DFT results

We ran HSE06@PBE on rock-salt NaBr (space group Fm-3m) and found that its calculated smallest direct gap is 5.307 eV. Measurements on it find a band gap of 7.1 eV.

We ran HSE06 on a (110) thin film of O$_{4}$SiTh (approximately 13 Å thick, with S on the outermost O sites) and found that its calculated smallest direct gap is 3.282 eV.

We ran PBEsol on a (001) thin film of O$_{2}$Ti (approximately 9 Å thick, with S on the outermost O sites) and found that its calculated smallest direct gap is 2.168 eV.

When the (010) surface of Cd2ZnSTe2 (space group Cm) (8.8 Å film) is calculated with PBE0@PBE, the calculated smallest direct gap is 3.052 eV.

We ran revPBE+D3(BJ) on a (110) thin film of BiCa$_{2}$PSr (thickness ≈ 9 Å, indices referred to the ordered cell, As substituted for the outermost Bi) and found that its calculated smallest direct gap is 0.456 eV.

We ran PBEsol on the (110) GeO$_{4}$Si surface (space group #20) (15.2 Å thick layer) and found that its calculated smallest direct gap is 4.099 eV.

When the (001) alpha-cristobalite GeO$_{2}$ surface (5.4 Å thick layer) is calculated with PBE0@PBE, the calculated smallest direct gap is 4.815 eV. Experiment gives bulk GeO2 (rutile, P42/mnm) a band gap of 4.68 eV (10 K, optical absorption).

We ran PBEsol on the (100) surface of ZrTiO4 (space group C2/m) (12.2 Å film) and found that its calculated smallest direct gap is 3.429 eV. As measured, bulk ZrTiO4 (alloy, Pbcn) has a band gap of 3.65 eV (diffuse reflectance at room temperature).

We ran HSE06@PBE on a (10$\bar{1}$0) thin film of BaCl$_{2}$ (approximately 14 Å thick, with F on the outermost Cl sites) and found that its calculated smallest direct gap is 6.234 eV.

We ran HSE06@PBE on a two-dimensional structure of GaInSe$_{2}$ (space group #186) (layer number N = 1) and found that its calculated smallest direct gap is 2.421 eV.

When GaIn$_{5}$Se$_{4}$Te$_{2}$ (space group #8) is calculated with PBE+D3(BJ) (remark: doubtful: the gap is so narrow that the bands may be crossed or inverted), the calculated smallest direct gap is 0.127 eV.

We ran rev-vdW-DF2 on a (110) thin film of AsGa (approximately 10 Å thick, with Sb on the outermost As sites) and found that its calculated smallest direct gap is 0.593 eV.

When the (11-20) surface of CdZnS2 (space group P3m1) (7.9 Å film) is calculated with PBEsol, the calculated smallest direct gap is 2.101 eV.

We ran HSE06@PBE on the (010) CaF$_{4}$Mg surface (space group #65) (3.6 Å thick layer) and found that its calculated smallest direct gap is 6.072 eV.

We ran PBE on the (100) Ge$_{3}$Si$_{2}$Sn surface (space group #119) (4.0 Å layer with hydrogen surface passivation) and found that its calculated smallest direct gap is 1.441 eV.

We ran revPBE on the (11$\bar{2}$0) C$_{4}$GeSi$_{3}$Sn$_{2}$ surface (space group #156) (3.4 Å thick layer) and found that its calculated smallest direct gap is 0.877 eV.

We ran HSE06@PBE on the (100) BaS$_{3}$Se surface (space group #11) (21.7 Å thick layer) and found that its calculated smallest direct gap is 1.993 eV.

We ran PBE on the (010) MgO$_{3}$Sn$_{2}$ surface (space group #11) (6.0 Å thick layer) and found that its calculated smallest direct gap is 1.396 eV.

We ran PBEsol on a (001) thin film of InN$_{3}$Sc$_{2}$ (roughly 10 Å in thickness, a {110} face of the cubic parent, outermost scandium substituted with yttrium) and found that its calculated smallest direct gap is 0.536 eV.

We ran PBE on the (11-20) surface of Ga5P3As2 (space group R3m) (4.0 Å film) and found that its calculated smallest direct gap is 1.923 eV. In experiments on GaP0.6As0.4 (alloy, F-43m), the smallest direct gap is 2.16 eV (polycrystal, 1e+17 carriers per cm³, 300 K, electroreflectance).

When a two-dimensional structure of SSeZr (space group #156) (3 monolayers) is calculated with r2SCAN+D3(BJ), the calculated smallest direct gap is 1.478 eV.

We ran HSE06 on the (010) Ge$_{2}$STe surface (space group #8) (8.0 Å thick layer) and found that its calculated smallest direct gap is 1.302 eV.

We ran PBE+D3(BJ) on a two-dimensional structure of Hf$_{3}$Se$_{8}$Zr (space group #164) (layer number N = 1) and found that its calculated smallest direct gap is 0.449 eV.

When a two-dimensional structure of GaInS$_{2}$ (space group #160) (4 monolayers) is calculated with HSE06@PBE, the calculated smallest direct gap is 1.671 eV.

We ran r²SCAN on the (110) R-Nb$_{2}$O$_{5}$ surface (space group #12) (7.3 Å thick layer) and found that its calculated smallest direct gap is 3.614 eV. As measured, bulk Nb2O5 (orthorhombic, Pbam) has a band gap of 3.5 eV.

We ran PBE+D3 on a sheet of In6Se5S (space group Cm) (2 layers) and found that its calculated smallest direct gap is 1.117 eV.

We ran HSE06@PBE on r-BN (space group R3m) and found that its calculated smallest direct gap is 6.125 eV. In experiments on BN (hexagonal (h-BN), P63/mmc), the smallest direct gap is 6.45 eV (film, doped, 300 K, photocurrent excitation spectroscopy).

We ran HSE06 on a two-dimensional structure of Ge$_{2}$Sc$_{2}$Se$_{5}$ (space group #164) (2 monolayers) and found that its calculated smallest direct gap is 1.248 eV.

We ran PBE0@PBE on ITl (space group #225) and found that its calculated smallest direct gap is 3.476 eV. In the lab, ITl (Cmcm) shows a band gap of 2.8 eV.

When the (111) antifluorite Mg$_{2}$Sn surface (space group #225) (11.8 Å thick layer) is calculated with r2SCAN+rVV10, the calculated smallest direct gap is 1.332 eV. As measured, bulk Mg2Sn (Fm-3m) has a smallest direct gap of 1.2 eV.

When the (110) rock-salt SrTe surface (space group #225) (9.4 Å thick layer) is calculated with PBEsol, the calculated smallest direct gap is 1.867 eV. Measurements on bulk SrTe (Fm-3m) find a smallest direct gap of 3.6 eV (optical spectroscopy).

When the (10-10) surface of PbSn2SSe2 (space group P-3m1) (14.5 Å film) is calculated with HSE06, the calculated smallest direct gap is 0.553 eV.